Computed values

According to PET-OMat-S (machine-learned potential), Li₈Ge (space group I4/mmm) has a volume of 17 Å^3/atom.
According to PET-OMat-S (machine-learned potential), inverse Heusler Fe₂CoSi (space group F-43m) has a volume of 11 Å^3/atom.
At the SevenNet-0+D3(BJ) (machine-learned potential) level, α-CF4 (space group C2/c) (at 8 GPa) shows a volume of 10 Å^3/atom. When CF4 (C2/c) at ambient pressure is measured, the volume is 13.32 Å³/atom (diffraction).
According to LDA, CdClI (space group P2₁/m) (+3.6% uniaxial strain along [001]) (remark: doubtful: it relaxed to a cell whose proportions differ from the given one's by over 8%) has a volume of 28 Å^3/atom.
At the PBEsol level, Si₃As₄ (space group P-43m) (-3% uniaxial strain along [111]) shows a volume of 21 Å^3/atom.
According to EAM (force field), CoPt₄Fe₃ (space group I4/mmm) (remark: not the ground state) has a volume of 13 Å^3/atom.
According to MACE-MPA-0 (machine-learned potential), In5GaS8 (space group I-4) has a volume of 25 Å^3/atom.
At the PBEsol level, beta-BiFeO3 (space group Pnma) (at 2 GPa) (remark: not the ground state; doubtful) shows a volume of 11 Å^3/atom. In experiments on BiFeO3 (R3c) at ambient pressure, the volume is 12.48 Å³/atom (diffraction).
According to MACE-MPA-0 (machine-learned potential), CdMn3Se2Te2 (space group R3m) (remark: not the ground state) has a volume of 30 Å^3/atom.
According to SevenNet-l3i5 (machine-learned potential), CsReF₆ (space group R-3) has a volume of 20 Å^3/atom. Measurements on CsReF6 (R-3) find a volume of 18.11 Å³/atom (diffraction).
At the PBEsol level, SrPtP₆ (space group C2/m) shows a volume of 21 Å^3/atom.
According to EAM (force field), TaNi7 (space group Fm-3m) (+1.5% uniaxial strain along [110]) has a volume of 12 Å^3/atom.
According to HSE06, Sr₂As₂O₂Se₃ (space group C2/m) has a volume of 22 Å^3/atom.
At the r²SCAN level, TaWMo₂Si₂Ge₆ (space group Imm2) shows a volume of 15 Å^3/atom.
According to SevenNet-0 (machine-learned potential), ScTaO₄ (space group Cmmm) (+1% uniaxial strain along [010]) has a volume of 12 Å^3/atom.
At the r2SCAN+rVV10+SOC level, GeCl₃F₃Si (space group C2/m) shows a volume of 23 Å^3/atom.